Calculated properties

crystal, symmetry, case, method, remark, EA [eV], lab value
2H-PbI2, P-3m1, "2D slab, 1 ML", LDA, -, 4.19, -
InAlPAs, R3m, "(11-20) surface, 4.1 Å film", RPBE+D3, -, 3.48, -
Ga2AlSb3, I-4m2, "(100) surface, 6.6 Å film", HSE06@PBE, -, 4.37, -
HfZrN2I2, R3m, "sheet, 1 layer", optB88-vdW, doubtful, 4.44, -
(110) zinc-blende InP surface, -, t_film = 12.6 Å, HSE06@PBE, -, 4.01, "electron affinity = 4.4 eV ((110) face, derived from the photoelectric threshold)"
(11-20) GaAlNAs surface, P3m1, t_film = 7.2 Å, PW91, -, 4.42, -
3R-GaSe, -, "2D slab, 2L", r2SCAN+D3(BJ), -, 3.75, GaSe (phase not stated): electron affinity = 3.35 eV
(11-20) Mg4TeSe3 surface, R3m, t_film = 6.5 Å, SCAN, -, 3.11, -
(100) Al5PAs4 surface, Imm2, t_film = 8.0 Å, RPBE, -, 3.92, -
(110) zinc-blende SiGe surface, -, 9.9-Å-thick slab passivated with hydrogen, PW91, -, 3.28, -
(11-20) In3PAsSb surface, P3m1, t_film = 6.5 Å, PBEsol, -, 4.56, -
LiOH, P4/nmm, "2D slab, 3L", LDA, -, 1.20, -